First-principles data

## TaSTe in R3m
DFT (LDA) results
DOS near EF (about ±0.2 eV): 0.983 states/eV per atom
Fermi-surface average of vF: 2.088 10⁵ m/s

## Co4HfZrSi4 in C2/m
DFT-PBEsol results
V/N: 13.1 A^3/atom

## trigonal ordered ZnSe0.5Te0.5 in P3m1
AM05 results
Debye temperature from elastic constants: 235.8 K

## tetragonal Hf1 O9 Sr3 Ti2 in P4/mmm, -0.8% biaxial strain in the (110) plane
DFT-PBEsol results
strain energy: 2.010 meV atom⁻¹
half-trace of the in-plane stress tensor (compression negative): -2.997 GPa

## trigonal Fe1 Mn1 Te2 in P-3m1
RPBE results
remark: doubtful
formation energy per atom: 0.03 eV atom⁻¹

## orthorhombic Hf1 La1 N1 O2 in Pmma
DFT-r2SCAN results
V/N: 14.1 A^3/atom

## trigonal Al3 Ga2 In1 P6 in P31m
MACE-MPA-0 (machine-learned potential) results
arithmetic mean of the Voigt and Reuss shear moduli: 41.68 GPa
Young's modulus (Voigt–Reuss–Hill average): 107.6 GPa
elastic tensor component C11: 143.6 GPa
elastic tensor component C12: 65.02 GPa
elastic tensor component C13: 45.76 GPa
elastic tensor component C33: 173.0 GPa

## Cl1 Ga1 Te1, 2D sheet
DFT-PBE results
valence band maximum below the vacuum level: 6.66 eV

## monoclinic As1 O5 P1 in Cc
DFT-PBE results
remark: doubtful
hole effective mass mh* harmonically averaged over directions: 7.666 m0

## hexagonal Fe3 Ge1 Nb2 in P63/mmc
DFT-PBE results
formation energy per atom: -0.29 eV atom⁻¹

## orthorhombic ordered Hf0.75Zr0.25O2 in Amm2
DFT-PBE results
cell length a: 3.598 Å
cell parameter along the b axis: 7.192 Å
unit-cell parameter c: 10.48 Å
density ρ: 9.239 g/cm3
average distance from each atom to its closest neighbor: 2.066 Å
min. O–1NN distance: 2.062 Å

## ZrNbNO3 in P21
SCAN results
remark: doubtful
effective mass of electrons: 2.68 m0

## tetragonal ordered KTa0.5Nb0.5O3 in P4mm, -1.6% biaxial strain in the (001) plane
HSE06@PBE results
calculated smallest valence-to-conduction band gap at the same k-point: 4.415 eV

## GaAl3P2Sb2 in P-4m2, +2% biaxial strain in the (001) plane
SevenNet-l3i5 (machine-learned potential) results
V/N: 25.3 A^3/atom

## wurtzite indium nitride
WC results
V/N: 15.9 A^3/atom
measured: volume = 15.39 Å³/atom (diffraction)

## hexagonal ordered Ta0.5Nb0.5C in P-6m2, +0.8% biaxial strain in the (0001) plane
DFT-PBE results
remark: without LO-TO splitting
ω_max(Γ): 675 cm-1